DFT results

Calculations on InGaAl2O6 (space group R3) with revPBE yield an average volume per atom of 10.4 Å^3/atom.
Calculations on MgCdS2 (space group R-3m) with PBE yield an average volume per atom of 19.4 Å^3/atom.
With PBEsol, we obtain for MgCdAlGa3O8 (space group R3m) an average volume per atom of 10.8 Å^3/atom.
With r²SCAN+rVV10, we obtain for Sn2SeTe (space group R-3m) an average volume per atom of 29.1 Å^3/atom.
With r2SCAN, we obtain for VWN (space group Cm) an average volume per atom of 11.4 Å^3/atom.
Calculations on Al3Ga2N5 (space group R-3m) with PBE yield an average volume per atom of 9.0 Å^3/atom.
In experiments on LiNbO3 (R3c), the volume is 10.62 Å³/atom (293 K, diffraction). Calculations on LiNbO3 (space group C2/m) with CHGNet 0.3.0+D3(BJ) (machine-learned potential) yield an average volume per atom of 11.9 Å^3/atom.
Calculations on CoFePt2Ni4 (space group Pmmm) with LDA yield an average volume per atom of 11.5 Å^3/atom.
Experimentally, ScAlO3 (Pnma) at ambient pressure has a volume of 9.30 Å³/atom (293 K, diffraction). With SevenNet-0 (machine-learned potential), we obtain for ScAlO3 (space group P3m1) (at p = 10 GPa) an average volume per atom of 10.1 Å^3/atom.
In experiments on unstrained TiB (Pnma), the volume is 10.67 Å³/atom (diffraction). Calculations on TiB (space group Pnma) (+0.8% biaxial strain in the (001) plane) with PET-OMAD-S (machine-learned potential) yield an average volume per atom of 10.5 Å^3/atom.
With PBE+U, we obtain for KCoGe2O6 (space group C2/c) an average volume per atom of 13.0 Å^3/atom.
Calculations on Ga2Al3Sb5 (space group C2) with PET-OMat-S (machine-learned potential) yield an average volume per atom of 30.2 Å^3/atom.
With r2SCAN, we obtain for cubic perovskite CaHfO3 (space group Pm-3m) an average volume per atom of 13.5 Å^3/atom.
Calculations on InGa2AlAs4 (space group Cm) with PET-OMat-S (machine-learned potential) yield an average volume per atom of 25.1 Å^3/atom.
Calculations on ScSb3STe5 (space group R3m) with PBE+D3(BJ) yield an average volume per atom of 29.1 Å^3/atom.
Calculations on anti-Ruddlesden-Popper Sr4Sb2O with RPBE yield an average volume per atom of 31.9 Å^3/atom.
Calculations on Hf7ZrC8 (space group C2/m) (at p = 5 GPa) with PET-OMat-S (machine-learned potential) yield an average volume per atom of 12.3 Å^3/atom.
As measured, unstrained Si (Fd-3m) has a volume of 20.02 Å³/atom (300 K, diffraction). With SCC-DFTB (tight binding), we obtain for R8 Si (space group R-3) (-0.5% (0001) biaxial strain) an average volume per atom of 18.1 Å^3/atom.
Calculations on TlAl (space group Cmmm) with PBEsol yield an average volume per atom of 23.2 Å^3/atom.
With BLYP, we obtain for Mg2ZnO3 (space group P-3m1) (-1.2% uniaxial strain along [0001]) an average volume per atom of 10.1 Å^3/atom.
With PBE, we obtain for V4Ni8CuB2 (space group I-42m) an average volume per atom of 11.4 Å^3/atom.
With rev-vdW-DF2, we obtain for GeO (space group P4/nmm) (at 1 GPa) an average volume per atom of 13.9 Å^3/atom.
Calculations on PdCoSi4 (space group R-3m) (at p = 1.5 GPa) with optB88-vdW yield an average volume per atom of 14.4 Å^3/atom.
Calculations on TaNbC2 (space group C2/m) with PET-OMat-S (machine-learned potential) yield an average volume per atom of 11.3 Å^3/atom.
In the lab, unstrained NaInSe2 (R-3m) shows a volume of 23.79 Å³/atom (diffraction). With revPBE+D3(BJ), we obtain for NaInSe2 (space group R-3m) (uniaxial strain ε = +1.2% along [1-100]) an average volume per atom of 23.7 Å^3/atom.
Calculations on Ag2ZnHgAs2S6 (space group P1) with PBEsol yield an average volume per atom of 20.9 Å^3/atom.
With SevenNet-l3i5 (machine-learned potential), we obtain for Ga2Al2AsP3 (space group Fmm2) (uniaxial strain ε = +1% along [010]) an average volume per atom of 21.5 Å^3/atom.
Calculations on V2WGe6 (space group C222) with PBE yield an average volume per atom of 15.1 Å^3/atom.
Calculations on Ta2WMoS8 (space group Pmm2) (uniaxial strain ε = +2.4% along [100]) with PBE+D3(BJ) yield an average volume per atom of 18.4 Å^3/atom.
Calculations on Ta3Cu (space group Pm-3m) with PET-OMat-S (machine-learned potential) yield an average volume per atom of 16.9 Å^3/atom.
With GFN1-xTB (tight binding), we obtain for Ge2SiC (space group Pmm2) (at p = 12 GPa) an average volume per atom of 16.2 Å^3/atom.
Calculations on Ga2PSb (space group Ima2) with PET-MAD-S 1.6 (machine-learned potential) yield an average volume per atom of 24.4 Å^3/atom.